Simulation summary

Ca2Mg2AgAu3Zn2 (C2) by r²SCAN -> average nearest-neighbor distance around Au (CN = 5) 2.696 angstrom, average nearest-neighbor distance around Ag (CN = 5) 2.711 angstrom
Sc₂SeSi (R3̄m, No. 166) by optB88-vdW -> N(E) within ~0.2 eV of EF 0.237 states/eV per atom, mean magnitude of the group velocity on the Fermi surface 4.986 10⁵ m/s
CuIn (P6₃/mmc, No. 194), under uniaxial strain of +3% in the [11̄00] direction by r²SCAN -> N(E) within ~0.2 eV of EF 0.409 states/eV per atom, mean magnitude of the group velocity on the Fermi surface 10.78 10⁵ m/s, energy relative to the unstrained structure 1.372 meV/atom, uniaxial stress σ (positive in tension) 1.080 GPa
SnPbSi2 (R3m) by PBEsol -> ΔEf 0.31 eV atom⁻¹
K6OTe2 (Fm-3m) by r2SCAN+D3(BJ)-ATM -> volume per atom 32.7 Å^3/atom
AsMnRu₂ (Fm3̄m, No. 225) by PBEsol -> magnetization M 0.98 μB per atom
AsCu₃S₄ (P4̄3m, No. 215) by r²SCAN -> volume per atom 18.2 Å^3/atom [experiment: AsCu3S4 (Pmn21): volume 18.37 Å³/atom (diffraction)]
Cl₂FrK₂ORb (I4mm, No. 107) by r2SCAN+D3(BJ)-ATM (remark: doubtful) -> orientationally averaged effective hole mass (harmonic average) 1.647 m₀
Cd₂MgSe₃ (P3m1, No. 156) by MGGAC -> calculated minimum vertical band gap 2.221 eV
CsNa₂RbS₂ (P4mm, No. 99) by r²SCAN -> volume per atom 29.1 Å^3/atom
Cs2RuClBr5 (I4mm) by HSE06 -> volume per atom 36.0 Å^3/atom
ordered Cd₀.₇₅Zn₀.₂₅Se (Cm, No. 8) by evGW0@r2SCAN -> calculated E_gap 1.80 eV
GaLi₂Pd (F4̄3m, No. 216) by HSE06 -> volume per atom 13.9 Å^3/atom
AsBe₂P₃Sn₂ (C2, No. 5) by HSE06 -> unit cell dimension a 12.21 angstrom, b lattice parameter 5.444 angstrom, length of lattice vector c 5.444 angstrom, ρ 4.335 g/cm3, average nearest-neighbor distance 2.280 angstrom, β (conventional cell) 116.3 °
BiO₃Sc (Cc, No. 9), +3% biaxial strain in (001), no Poisson relaxation by PET-OMAD-S (machine-learned potential) -> lowest optical-branch frequency at the BZ center (negative for an imaginary mode) 25.93 cm-1
GaAl3As3Sb (P3m1), +1.2% biaxial strain in the (0001) plane by r²SCAN -> volume per atom 24.9 Å^3/atom